DFT results

At the PET-OMat-S (machine-learned potential) level, Ti₂HfCN₂ (P-3m1) shows a VRH shear modulus G of 164.8 GPa, a VRH-averaged elastic modulus E of 404.4 GPa, a second-order elastic constant C11 of 464.1 GPa, a second-order elastic constant C12 of 137.6 GPa, a second-order elastic constant C13 of 142.8 GPa and a second-order elastic constant C33 of 448.9 GPa. As measured, GaCuO2 (Pna21) has an optical gap of 1.47 eV (at an unstated temperature, by diffuse reflectance, on a powder). At the GGA-PBEsol level, 2H-GaCuO₂ (P6₃/mmc) shows a theoretical direct band gap of 1.649 eV. At the GGA-PBEsol level, HfSiC₂ (P3m1) shows a wavenumber of the lowest-lying optical phonon at the Brillouin zone centre (negative if imaginary) of 160.9 cm⁻¹, an average high-frequency dielectric constant of 11.84 and a long-wavelength index of refraction (isotropic average) of 3.442. At the GGA-PBE level, AlCuAgTi (P4mm) (remark: doubtful: it includes the strain energy of another functional's geometry) shows a formation energy from the elements of -0.14 eV atom⁻¹. According to LDA, TiWN (R3m) has a formation energy from the elements of -1.16 eV atom⁻¹. At the GGA-PBEsol level, C15 Zn₂Hf shows an electronic DOS in a window of about ±0.2 eV centered on the Fermi energy of 1.124 states/eV per atom, an intraband plasma frequency ω_p (isotropic average) of 3.936 eV and a direction-averaged ρλ of 9.342 10⁻¹⁶ Ω m². At the MACE-MPA-0 (machine-learned potential) level, Zr2TiN3 (P-3m1) shows a formation energy from the elements of -1.71 eV atom⁻¹. Measurements on Cu5Sr (P6/mmm) find a = 5.261, c = 4.058 Å (diffraction). According to GGA-PBEsol, CaCu5-type Cu₅Sr has an a-axis length of 5.193 Å, a cell length c of 3.957 Å, a density ρ of 7.284 g/cm3 and a mean nearest-neighbour distance of 2.568 Å. In experiments on unstrained PbTiO3 (P4mm), the volume is 12.68 Å³/atom (298 K, diffraction). According to GGA-PBEsol, tetragonal PbTiO3 (P4mm) (+1.6% biaxial strain in the (001) plane) has an atomic volume of 12.6 Å^3/atom. Experiment gives InP (F-43m) a volume of 25.41 Å³/atom (diffraction). According to vdW-DF-C09, zinc-blende InP (F-43m) has an atomic volume of 26.0 Å^3/atom. At the PBEsol+D3 level, gahnite (Al₂ZnO₄) (+0.8% [001] uniaxial strain) shows a strain energy per atom of 0.339 meV per atom and an axial stress under uniaxial loading (tensile positive) of 1.458 GPa. In the lab, PtAl2 (Fm-3m) shows a volume of 17.20 Å³/atom (diffraction). According to LDA, fluorite-type PtAl2 (Fm-3m) has an atomic volume of 16.8 Å^3/atom. Experimentally, Be2C (Fm-3m) at ambient pressure has a volume of 6.77 Å³/atom (diffraction). At the RPBE level, Be2C (Fm-3m) (at 5 GPa) shows an atomic volume of 6.8 Å^3/atom. At the GGA-PBEsol level, PtRuZrSi₂ (I-4m2) shows an electronic DOS in a window of about ±0.2 eV centered on the Fermi energy of 0.370 states/eV per atom. Experiment gives CuAlO2 (R-3m) a volume of 10.04 Å³/atom (diffraction). According to GGA-PBEsol, delafossite CuAlO2 (R-3m) has an atomic volume of 9.9 Å^3/atom. According to r²SCAN, AuScC (P6₃mc) has a reciprocal of the direction-averaged inverse hole effective mass of 0.385 m_e. At the HSE level, 2H-NbLiS₂ (-1.5% [0001] uniaxial strain) shows a theoretical band gap of 1.14 eV. At the HSE06@PBE level, Li₄H₃Cl (Pm-3m) shows a theoretical band gap of 5.09 eV. At the HSE06@PBE level, Al₂GaBN₄ (I-42m) ((100) biaxial strain, ε = +0.8%) shows a theoretical band gap of 4.32 eV. At the LDA (VWN) level, SrRh2P2 (I4/mmm) shows an electronic DOS in a window of about ±0.2 eV centered on the Fermi energy of 0.586 states/eV per atom. According to GGA-PBEsol, TiHfCN (P3m1) has an atomic volume of 10.8 Å^3/atom. According to PET-OMAD-S (machine-learned potential), CdPb₂S₂Se (P-3m1) has an atomic volume of 24.4 Å^3/atom. At the LAK level, AgLaSb₂ (P4/nmm) (remark: doubtful: it includes the strain energy of another functional's geometry) shows a formation energy from the elements of -0.70 eV atom⁻¹. When SrTe (Fm-3m) is measured, the bulk modulus is 40 GPa. At the GGA-PBEsol level, rock-salt SrTe (Fm-3m) shows a bulk modulus K of 36 GPa.